When LaTaO4 [P2/c] is calculated with WC, the mean electron mass is 1.56 m_e.
As measured, PdO (P42/mmc) has a volume of 12.23 Å³/atom (diffraction). When PdO [#216] is calculated with MACE-MPA-0 (machine-learned potential), the volume is 15.0 Å³/atom.
When zinc-blende BP [#216] (+2.25% (001) biaxial strain) is calculated with PET-OMat-S (machine-learned potential), the lowest optical phonon at the zone centre (negative if imaginary) is 771.7 cm⁻¹.
When MnSeO4 [#63] (non-spin-polarized) is calculated with r2SCAN0, the theoretical band gap is 0.00 eV.
We ran DFT-r2SCAN on ZrTi3Si4 [#6] (+1% (001) biaxial strain) and found that its lattice constant a is 5.136 Å, its lattice constant b is 3.711 Å, its lattice constant c is 6.599 Å, its density is 4.584 g/cm³, its mean distance to the nearest neighbour is 2.520 Å and its shortest distance from Ti to its first shell of neighbours is 2.575 Å.
We ran DFT-r2SCAN on InGaAsSb [#160] (+2% (0001) biaxial strain, out-of-plane dimension fixed) and found that its density of states within about 0.2 eV of the Fermi level is 0.073 states/eV per atom.
We ran DFT-r2SCAN on TiAg [#187] and found that its density of states within about 0.2 eV of the Fermi level is 1.329 states/eV per atom and its mean Fermi velocity is 2.671 10⁵ m/s.
We ran DFT-PBEsol on CrMn5GaGe [#38] (remark: doubtful) and found that its longest distance from Mn to its first shell of neighbours is 2.697 Å.
When Cu5NiSn2 [#25] (under uniaxial strain of +2.4% in the [001] direction) is calculated with DFT-r2SCAN, the volume is 13.9 Å³/atom.
When calcite-type TiBO3 [R-3c] is calculated with DFT-r2SCAN, the net moment is 0.20 μB/atom.
When unstrained VMoO5 (P4/n) is measured, the ordered moment is 0.41 μB (for V, 2 K, neutron powder diffraction). When VMoO5 [P4/n] (-1.2% biaxial strain in the (001) plane) is calculated with DFT (LDA), the density of states within about 0.4 eV of the Fermi level is 0.282 states/eV per atom, the spin polarisation near the Fermi level is 10.98 % and the largest spin moment on one atom is 0.229 μB.
When LiPt2CrO4 [#129] is calculated with PBE+U, the net moment is 0.38 μB/atom.
When Na4Au2SbAs [Amm2] is calculated with DFT-PBE, the longest distance from Au to its first shell of neighbours is 2.999 Å.
We ran PET-MAD-S 1.6 (machine-learned potential) on CoPd3GeSi3 [#6] (+2% (001) biaxial strain) and found that its energy relative to the unstrained cell is 7.774 meV/atom and its mean in-plane stress, positive in tension is 4.220 GPa.
As measured, Li2NiW2O8 (P-1) has an ordered moment of 1.8 μB (for Ni, at 1.5 K, by neutron diffraction, on a powder). When Li2NiW2O8 [#2] (-0.5% (010) biaxial strain) is calculated with DFT-PBEsol, the largest spin moment on one atom is 1.517 μB, the energy relative to the unstrained cell is 0.550 meV/atom and the mean in-plane stress, positive in tension is -1.217 GPa.
When In4PN3 [#215] is calculated with DFT-PBE, the density is 6.007 g/cm³, the mean distance to the nearest neighbour is 2.263 Å, the lattice constant a is 5.279 Å and the mean distance from the In site to its 4 nearest neighbours is 2.290 Å.
When AlB7N8 [#8] (at p = 4 GPa) is calculated with r2SCAN+D3(BJ), the volume is 8.5 Å³/atom.
When InAlSb2 [#156] is calculated with PET-OMat-S+D3(BJ) (machine-learned potential), the elastic constant C44 is 18.02 GPa, the Poisson's ratio (Hill average) is 0.305, the Vickers hardness (empirical estimate) is 3.072 GPa, the longitudinal speed of sound in a polycrystal is 3.811 km/s, the transverse speed of sound in a polycrystal is 2.017 km/s and the elastic Debye temperature is 211.4 K.
Measurements on TlAlF4 (P4/mmm) find a volume of 13.87 Å³/atom (diffraction). We ran DFT-PBEsol on TlAlF4 [#123] and found that its volume is 14.0 Å³/atom.
When A15 V3Si [#223] (+1% (111) biaxial strain) is calculated with DFT-r2SCAN (remark: without LO-TO splitting), the top optical phonon is 350 cm-1.
We ran DFT-PBE on SnSi3O8 [Immm] and found that its mean electron mass is 0.33 m_e.
We ran DFT-r2SCAN on Pb2AsVO6 [#123] and found that its net moment is 0.12 μB/atom.
We ran WC on Hf2NbTi3C6 [#12] (-3.6% (001) biaxial strain, out-of-plane dimension fixed) and found that its density of states within about 0.4 eV of the Fermi level is 0.209 states/eV per atom.
We ran DFT-r2SCAN on MoNbN [#156] and found that its density of states within about 0.2 eV of the Fermi level is 0.593 states/eV per atom and its mean Fermi velocity is 5.709 10⁵ m/s.